{"formula": "Sr2AgSi3", "sg": "Fmmm, No. 69", "xc": "r2SCAN", "net magnetization [μB/atom]": 0.00}
{"formula": "Ba2PI", "sg": "R-3m, No. 166", "xc": "HSE06", "computed band gap [eV]": 2.01}
{"formula": "HfPd3", "sg": "Pm-3m, No. 221", "xc": "r2SCAN", "ρ [g/cm3]": 13.10, "cohesive energy per atom [eV/atom]": 5.53, "DOS at the Fermi level [per eV per atom]": 0.128}
{"formula": "CsCdScSe3", "sg": "Cmcm, No. 63", "xc": "r2SCAN+rVV10", "volume [Å3/atom]": 29.1}
{"formula": "SrYOs3Si3", "sg": "P4/nmm, No. 129", "xc": "r2SCAN", "ρ [g/cm3]": 9.16, "cohesive energy per atom [eV/atom]": 6.13, "DOS at the Fermi level [per eV per atom]": 0.54}
{"formula": "LiYCoH5", "sg": "P4/nmm", "xc": "HSE06", "computed band gap [eV]": 1.13}
{"formula": "CePtAl4", "sg": "Cmcm, No. 63", "xc": "r2SCAN", "volume [Å3/atom]": 19.0}
{"formula": "Zr5Sb3", "sg": "P63/mcm, No. 193", "xc": "PBE", "net magnetization [μB/atom]": 0.00}
{"formula": "K2PdP2", "sg": "Cmcm, No. 63", "xc": "PBE", "ρ [g/cm3]": 3.01, "cohesive energy per atom [eV/atom]": 3.03, "measured": "density = 3.142 g/cm³ (K2PdAs2 type, X-ray)"}
{"formula": "MnReBr6", "sg": "P-31m", "xc": "r2SCAN+U", "net magnetization [μB/atom]": 0.00}
{"formula": "Pb2MgF6", "sg": "P-31m, No. 162", "xc": "r2SCAN", "computed minimum direct band gap [eV]": 3.70, "computed band gap in the presence of spin-orbit coupling [eV]": 3.44}
{"formula": "SrPbTi2O6", "sg": "P4mm, No. 99", "xc": "r2SCANh", "computed minimum direct band gap [eV]": 3.35, "ρ [g/cm3]": 6.62, "energy above the convex hull of competing phases [meV per atom]": 10}
{"formula": "Cr(SO4)Cl", "sg": "P4/nmm, No. 129", "xc": "r2SCAN", "ΔHf [eV/atom]": -1.64}
{"formula": "PaOF3", "sg": "P3", "xc": "r2SCAN+rVV10", "net magnetization [μB/atom]": 0.00}
{"formula": "NaNiPd2O4", "sg": "P42/mmc", "xc": "r2SCAN", "volume [Å3/atom]": 10.7}
{"formula": "Ba2HfSiO6", "sg": "Fm-3m", "xc": "HSE06", "ΔHf [eV/atom]": -3.10}
{"formula": "CsVTeO6", "sg": "Imma", "xc": "r2SCAN+U", "computed minimum direct band gap [eV]": 1.96}
{"formula": "ilmenite-type CoTiO3", "case": "element: Co", "xc": "PBEsol+U+V", "average linear-response Hubbard U [eV]": 7.73, "mean linear-response V (metal–ligand) [eV]": 0.93, "d-state share of the valence band edge calculated with PBEsol+U+V [%]": 16}
{"formula": "Mn2Be4As2Te3", "sg": "I-4m2, No. 119", "xc": "r2SCAN+rVV10", "largest atomic magnetic moment [μB]": 3.86, "μ_0M_s [T]": 0.00, "lowest energy among non-FM spin configurations, referenced to FM [meV per magnetic atom]": -475}
{"formula": "(110)-oriented B2 ScCd surface", "xc": "r2SCAN", "E_vac − EF [eV]": 3.96}
{"formula": "Y2Si2O7", "sg": "P21/c, No. 14", "xc": "r2SCAN", "ΔHf [eV/atom]": -3.48}
{"formula": "NaBe2(BO3)F2", "sg": "P21, No. 4", "xc": "r2SCAN", "ρ [g/cm3]": 2.51, "energy above the convex hull of competing phases [meV per atom]": 15, "cohesive energy per atom [eV/atom]": 5.77}
{"formula": "HfMoO4(TeO3)", "sg": "P3, No. 143", "xc": "r2SCAN+D4", "net magnetization [μB/atom]": 0.00}
{"formula": "SrH2", "sg": "Fm-3m, No. 225", "xc": "HSEsol", "ΔHf [eV/atom]": -0.62, "measured": "SrH2 (Pnma): formation enthalpy = -180 kJ/mol, or -0.623 eV per atom (at 298 K)"}
{"formula": "NaFe2O4", "sg": "P-1, No. 2", "xc": "r2SCAN+U+rVV10", "largest atomic magnetic moment [μB]": 3.93, "μ_0M_s [T]": 0.00, "lowest energy among non-FM spin configurations, referenced to FM [meV per magnetic atom]": -63}
{"formula": "LiScO2", "sg": "I41/amd, No. 141", "xc": "HSE06", "ΔHf [eV/atom]": -3.13}
{"formula": "NiZrS2", "sg": "P3m1, No. 156", "xc": "HSE06", "computed band gap [eV]": 0.54}
{"formula": "Na2Y2CdTe5", "sg": "P3m1, No. 156", "xc": "HSE06", "computed band gap [eV]": 1.81}
{"formula": "YCu5O8Cl", "sg": "Immm, No. 71", "xc": "r2SCAN", "ΔHf [eV/atom]": -1.17}
{"formula": "Mn3Rh4Te", "sg": "R-3m, No. 166", "xc": "r2SCAN", "volume [Å3/atom]": 14.9}
{"formula": "BaSiH2", "sg": "Pnma, No. 62", "xc": "HSE06", "computed minimum direct band gap [eV]": 0.46}
{"formula": "K2NaSbS3", "sg": "Cc, No. 9", "xc": "HSE06", "computed band gap [eV]": 3.31}